Calculated properties

As measured, Ca3V2O8 (R3c) has a band gap of 3.55 eV (powder, UV-vis diffuse reflectance). Ca3V2O8 (C2) was studied in r2SCANh, where its computed energy band gap equals 4.76 eV.
Cd5S2Se2Te (P-1, No. 2) was studied in HSEsol, where its computed energy band gap equals 0.00 eV.